Calculated properties

Ca1 O5 P1 Ti1 (C2/c, no. 15) by HSE06 → calculated band gap E$_g$ 2.98 eV
Ce1 Na2 Te4 Y1 (P2/m, no. 10) by HSE06 → calculated band gap E$_g$ 1.95 eV
CsK2TaTe4 (I-42m) by HSE06 → calculated band gap E$_g$ 1.88 eV
Al2 Ba7 O19 Sc6 (P6$_3$/mmc, no. 194) by r2SCAN → calculated band gap E$_g$ 2.85 eV
C$_{17}$H$_{15}$BrOS (P2$_1$, no. 4) by r²SCAN+rVV10 → calculated band gap E$_g$ 2.68 eV
Ge2 Mn1 O6 Zn1 (C2/c, no. 15) by HSE06 → calculated band gap E$_g$ 2.71 eV
As1 F1 O1 (Pna2$_1$, no. 33) by r²SCAN+rVV10 → calculated band gap E$_g$ 4.50 eV
Sr4In3Ge (Pmm2) by r2SCAN → calculated band gap E$_g$ 0.00 eV
La1 Na2 Pa1 S4 (P2/m, no. 10) by r2SCAN → calculated band gap E$_g$ 0.00 eV
C$_{12}$H$_{16}$CdN$_2$O$_{10}$ (P$\bar{1}$, no. 2) by HSE06 → calculated band gap E$_g$ 4.00 eV
PrBr2 (R3m) by HSE06 (remark: 4f levels left out) → calculated band gap E$_g$ 0.71 eV
smirnite (Bi$_2$O$_2$(TeO$_3$)) by GW (G0W0 from r²SCAN) → calculated band gap E$_g$ 3.60 eV [observed: band gap 3.21 eV]